Simulation summary

compound; symmetry; system; method; result; experimental value
zincblende AlN; -; substitutional germanium on the aluminum site, doped with 3.7% germanium; DFT-PBEsol; "a-axis length 4.379 Å; average of the 4 shortest interatomic distances from the doping site 1.884 Å; relative change in volume per atom 0.092 %"; -
VMoN2; P63/mmc, hexagonal; substitutional nickel on the vanadium site, 1-in-8 replacement; MACE-MPA-0 (machine-learned potential); substitution energy E_sub 2.45 eV; -
LaRu3B2; P6/mmm; -; DFT-PBE; "a-axis length 5.603 Å; lattice parameter c 3.027 Å"; a = 5.605, c = 3.006 Å (diffraction)
PbMgSSe; R3m; (11-20) surface, 6.0 Å film; HSE06@PBE; E_vac − E_CBM 3.37 eV; -